compound & symmetry & system & experiment & method & remark & result \\
\hline
FeGeSi & Fmmm & +1.5% biaxial strain in the (001) plane & - & GGA-PBEsol & - & first-shell Ge bond distance (max.) 3.063 Å; lattice strain perpendicular to the (001) planes -0.807 % \\
tetragonal lithium calcium germanate & #121 & - & volume = 10.89 Å³/atom (diffraction) & GGA-PBE & - & volume 11 Å³ per atom \\
rhombohedral ordered GaTe$_{0.5}$Se$_{0.5}$ & #160 & - & - & vdW-DF-C09 & - & volume 28 Å³ per atom \\
trigonal PbHgSTe & #156 & - & - & PET-OMat-S (machine-learned potential) & without LO-TO splitting & ω$_{max}$(Γ) 166 1/cm \\
orthorhombic LaY$_3$N$_4$ & #65 & +2% isotropic strain within the (001) plane & - & PW91 & - & calculated band gap 0.2 eV \\
TaGa3 & I4/mmm & - & - & PW91 & - & average DOS within approximately ±0.2 eV of the Fermi level 0.190 states/eV per atom; average electron speed at the Fermi level 4.307 10⁵ m/s \\
trigonal ordered InSb$_{0.25}$As$_{0.75}$ & #156 & - & - & GGA-PBEsol & doubtful & density 5.659 g/cm^3 \\
rhombohedral CoNi$_3$Si$_4$ & #146 & - & - & GGA-PBE & - & average DOS within approximately ±0.2 eV of the Fermi level 0.304 states/eV per atom \\
monoclinic ordered Cd$_{0.5}$Zn$_{0.5}$WO$_4$ & #3 & +3% (010) biaxial strain, out-of-plane dimension fixed & - & GGA-PBEsol & - & average nearest-neighbor distance 1.912 Å; shortest Zn–neighbor distance in the first coordination shell 2.076 Å; first-shell Zn bond distance (max.) 2.395 Å \\
monoclinic TaMoSe$_4$ & #6 & - & - & rev-vdW-DF2 & - & average DOS within approximately ±0.2 eV of the Fermi level 0.550 states/eV per atom \\
orthorhombic Sr$_2$CoBi$_2$O$_6$ & #65 & - & - & r²SCAN & - & maximum spin magnetic moment on a single atom 2.370 Bohr magnetons \\
L10 NiPd & P4/mmm & +3.6% shear strain between [100] and [001] & - & r²SCAN & - & magnetization M 0.6 Bohr magnetons per atom \\
monoclinic Hf$_2$NbNiSi$_4$ & #6 & - & - & LDA & doubtful: it includes the strain energy of another functional's geometry & formation energy per atom -0.6 eV/atom \\
orthorhombic Ca$_3$SiSe & #74 & -2% isotropic strain within the (001) plane & - & GGA-PBEsol & - & lowest zone-center optical phonon frequency (negative if imaginary) -67.35 1/cm \\
hexagonal KMo$_2$AgC$_2$ & #187 & uniaxially strained by +0.75% along [0001] & - & RPBE & - & volume 16 Å³ per atom \\
rhombohedral TaWMoN$_3$ & #146 & -1.5% isotropic strain within the (0001) plane & - & PET-MAD-S 1.6 (machine-learned potential) & - & volume 10 Å³ per atom \\